Within HSE06, MnFe₅ (space group F-43m) (external pressure of 5 GPa) is found to have a theoretical band gap of 0.00 eV. AlBP₂ (space group P3m1) was studied in mBJ, where its theoretical smallest direct gap equals 1.966 eV. stannite-type Cu₂HgSnTe₄ was studied in r²SCAN (remark: without LO-TO splitting), where its maximum zone-center phonon frequency (no LO-TO splitting) equals 187 1/cm. Within r²SCAN, PtZnAu₂ (space group I4/mmm) is found to have a formation enthalpy of -0.23 eV atom⁻¹. Within r2SCAN+SOC, Ba₂LiAuAs₂ (space group P-6m2) is found to have a volume per atom of 27.3 Å3/atom. Within SevenNet-l3i5 (machine-learned potential), V4GaGe (space group P4/mmm) is found to have a lowest zone-centre optic mode frequency (negative when imaginary) of 107.4 1/cm. Ge₅S₂Te₃ (space group Cm) was studied in TPSS, where its hole effective mass mh* harmonically averaged over directions equals 0.352 mₑ. CaSrGe (space group F-43m) was studied in HSE06 (remark: doubtful: it includes the strain energy of another functional's geometry), where its formation enthalpy equals -0.59 eV atom⁻¹. Within rMS-RPBEl, trirutile-type magnesium ditantalate (-0.8% strain applied along the [110] axis) is found to have a theoretical band gap of 3.04 eV. Experimentally, MgTa2O6 (P42/mnm) has an optical gap of 4.28 eV (at an unstated temperature, from the absorption edge in transmission, on a single crystal). Hf₂N₂O (space group I4/mmm) was studied in PBEsol, where its theoretical band gap equals 1.80 eV. Within HSE06, Cr₂O (space group P-3m1) (remark: not the ground state; doubtful) is found to have a D(E) averaged from about 0.2 eV below to about 0.2 eV above EF of 0.464 states/eV per atom and an average band velocity magnitude at EF of 5.765 10⁵ m/s. Within PET-OMat-S (machine-learned potential), In₄As₃P (space group Cm) is found to have a volume per atom of 28.9 Å3/atom. VNi2Ga (space group P4/mmm) was studied in LDA, where its theoretical band gap equals 0.00 eV. Within optB88-vdW, Sr2Bi2O7 (space group Imma) (-2.4% uniaxial strain along [001]) is found to have an energy difference ΔE with respect to the unstrained lattice of 4.323 meV/atom and a longitudinal stress in uniaxial tension (+) or compression (−) of -3.664 GPa. SrMnSn (space group P4/nmm) was studied in r²SCAN (remark: not the ground state), where its volume per atom equals 28.6 Å3/atom. As measured, SrMnSn (P4/nmm) has a volume of 28.01 Å³/atom (diffraction). Zn₂CdS₂Se (space group P3m1) was studied in r²SCAN, where its density equals 5.815 g/cm3, its avg. NN distance rNN equals 2.601 Å, its a-axis lattice constant equals 3.719 Å, its lattice parameter c equals 9.207 Å and its mean bond length between the Zn site and its 6 nearest neighbours equals 2.587 Å. CuHg₂GaTe₄ (space group I-42m) was studied in HSEsol, where its hole effective mass mh* harmonically averaged over directions equals 0.108 mₑ. CaMgSe₂ (space group R-3m) was studied in PBEsol, where its θD from elastic constants equals 347.1 K. Within PBEsol, Rb2BaSrI6 (space group R3) is found to have a hole effective mass mh* harmonically averaged over directions of 0.937 mₑ, a VRH shear modulus G of 3.55 GPa, a VRH-averaged elastic modulus E of 9.78 GPa, an elastic stiffness c11 of 20.41 GPa, an elastic stiffness c12 of 13.82 GPa and an elastic stiffness c13 of 10.84 GPa. Al₃GaO₆ (space group Pc) (+2% strain applied along the [010] axis) was studied in r²SCAN, where its energy difference ΔE with respect to the unstrained lattice equals 4.103 meV/atom and its longitudinal stress in uniaxial tension (+) or compression (−) equals 7.506 GPa. Ni₂PtAl₃ (space group Cmmm) was studied in PBEsol, where its D(E) averaged from about 0.2 eV below to about 0.2 eV above EF equals 0.390 states/eV per atom. SrGaN (space group P4/nmm) (-2% uniaxial strain along [100]) was studied in optB88-vdW, where its volume per atom equals 19.0 Å3/atom. Within GW (G0W0 from r2SCAN), In₂GaAlP₄ (space group R3m) (at the lattice parameters of In₂GaAlAs₄) is found to have a theoretical band gap of 1.32 eV. In experiments on unstrained Al0.25Ga0.25In0.5P (alloy, F-43m), the band gap is 2.25 eV (disordered alloy, at direct-indirect crossover composition). WCo₅ (space group P-62m) (at the lattice parameters of CuCo₅) was studied in PET-OMat-S (machine-learned potential), where its lowest zone-centre optic mode frequency (negative when imaginary) equals 148.7 1/cm.